{"compound": "ZrSn3C4", "space_group": "No. 215", "method": "WC", "remark": "doubtful: it includes the strain energy of another functional's geometry", "mixing enthalpy with respect to F-43m ZrC and F-43m SnC [meV/atom]": 72.9}
{"compound": "TaVO4", "space_group": "No. 65", "system": "substitutional chlorine on the oxygen site (next to 1 Ta and 2 V), 25% Cl", "method": "DFT-HSE06", "net magnetic moment of the simulation cell (spin only) [μB]": 3, "maximum atom-resolved spin moment [μB]": 2.082}
{"compound": "CdO", "space_group": "Fm-3m", "expt.": "bulk modulus 150 GPa (powder, high-pressure X-ray diffraction)", "method": "rVV10", "K0 [GPa]": 130}
{"compound": "tetragonal barium peroxide", "system": "substitutional fluorine on the oxygen site, 10% F", "method": "DFT-HSE06", "remark": "doubtful", "theoretical largest eigenvalue gap in the neighborhood of the Fermi level [eV]": 1.697}
{"compound": "(1 0 1)-oriented PdNi2 surface", "space_group": "No. 139", "system": "7.7 Å film", "method": "DFT-PBE", "specific surface energy [J m-2]": 1.8}
{"compound": "MoReS4", "space_group": "No. 59", "system": "2D sheet, 2 layers", "method": "PBE+D3(BJ)", "electron work function [eV]": 4.4}
{"compound": "MnGa4", "space_group": "No. 166", "expt.": "MnGa4 (Im-3m): ordered moment 0.8 μB (for Mn, at 1.5 K, by neutron powder diffraction, on a polycrystal)", "method": "DFT-PBEsol", "density of states within about 0.4 eV of the Fermi energy [states/eV per atom]": 0.369, "maximum atom-resolved spin moment [μB]": 1.039}
{"compound": "Bi2Sb2STe2Se3", "space_group": "No. 6", "method": "PBE+D3(BJ)", "average volume per atom [Å3/atom]": 29}